Within PET-OMAD-S (machine-learned potential), a sheet of TaMoTe4 is found to have an energy of formation of -0.3 eV per atom. In experiments on CdS (F-43m), the formation enthalpy is -147.6 kJ/mol (powder, 298 K, oxide melt drop solution calorimetry). Within DFT (PBE), zinc-blende CdS (space group F-43m) is found to have an energy of formation of -0.7 eV per atom. La5Pb3Br (space group P63/mcm) was studied in DFT (PBEsol), where its energy of formation equals -0.9 eV per atom. Within DFT (PBEsol), In2CuLi (space group F-43m) is found to have an energy of formation of 0.0 eV per atom. Pb2TiSnO6 (space group Pmm2) was studied in DFT (PBE), where its energy of formation equals -1.8 eV per atom. RuNb (space group Cmmm) was studied in DFT (PBE) (remark: doubtful: it includes the strain energy of another functional's geometry), where its energy of formation equals -0.1 eV per atom. Ti3Ta3Al2C4 (space group P-3m1) was studied in DFT-LDA (remark: doubtful: it includes the strain energy of another functional's geometry), where its energy of formation equals -0.8 eV per atom. Within AM05, TiHf3Se8 (space group P-4m2) (remark: doubtful: it includes the strain energy of another functional's geometry) is found to have an energy of formation of -0.9 eV per atom. Within PET-OMat-S (machine-learned potential), Ga3In3LuMg (space group P-4m2) is found to have an energy of formation of -0.2 eV per atom. LaAgTe2 (space group R-3m) was studied in DFT (PBE), where its energy of formation equals -0.9 eV per atom. Al2InGaN4 (space group P4/mmm) was studied in DFT (PBEsol), where its energy of formation equals -0.5 eV per atom. Measurements on ZrSrO3 (orthorhombic perovskite, Pnma) find a formation enthalpy of -1768 kJ/mol (powder, 298.15 K, emf third-law analysis combined with binary oxide data). cubic ZrSrO3 was studied in DFT (PBE), where its energy of formation equals -3.3 eV per atom. Within MACE-MPA-0 (machine-learned potential), WTaSi2 (space group P4/mmm) is found to have an energy of formation of 0.3 eV per atom. BiScO3 (space group R32) was studied in DFT-LDA (remark: doubtful: it includes the strain energy of another functional's geometry), where its energy of formation equals -2.7 eV per atom. Within SevenNet-l3i5 (machine-learned potential), TmNi2B2C (space group I4/mmm) is found to have an energy of formation of -0.6 eV per atom. Within DFT (PBEsol), GaNiCo2N (space group P4/mmm) is found to have an energy of formation of -0.2 eV per atom. Within rSCAN, Hg2BeSeTe2 (space group I-4m2) (remark: doubtful: it includes the strain energy of another functional's geometry) is found to have an energy of formation of -0.3 eV per atom. Within PW91, Nb3WO8 (space group Pmmm) is found to have an energy of formation of -2.6 eV per atom. Cr4CaS8 (space group R-3m) (spin-polarized, FM) was studied in DFT (PBEsol), where its energy of formation equals -0.9 eV per atom. NbTiCSi (space group R3m) was studied in r2SCAN meta-GGA, where its energy of formation equals -0.6 eV per atom. CdSnO2 (space group P4mm) was studied in MACE-MPA-0 (machine-learned potential) (remark: doubtful: it includes the strain energy of another functional's geometry), where its energy of formation equals -1.1 eV per atom. In4NP2As (space group R3m) was studied in DFT (PBE), where its energy of formation equals 0.0 eV per atom. Within r2SCAN meta-GGA, HfAl2CaO6 (space group I-42m) is found to have an energy of formation of -3.4 eV per atom. WSiC2 (space group Pm) was studied in r2SCAN meta-GGA, where its energy of formation equals 0.3 eV per atom.